With DFT-PBEsol, we obtain for orthorhombic GeTi2O6 (C222, no. 21) a theoretical energy band gap of 3.65 eV.
With HSE06@PBE, we obtain for orthorhombic Ge2SSe (Pmn21, no. 31) a theoretical energy band gap of 1.34 eV. Measurements on Ge2SSe (alloy, Pnma) find a band gap of 1.28 eV (optical absorption).
Calculations on cubic Co2VGe (Fm-3m, no. 225) with DFT-PBEsol yield a theoretical energy band gap of 0.00 eV.
With HSE06@PBE, we obtain for hexagonal potassium antimonide (-1% isotropic strain within the (0001) plane) a theoretical energy band gap of 1.01 eV. Measurements on K3Sb (hexagonal, Na3As type, P63/mmc) find a band gap of 1.1 eV (n-type).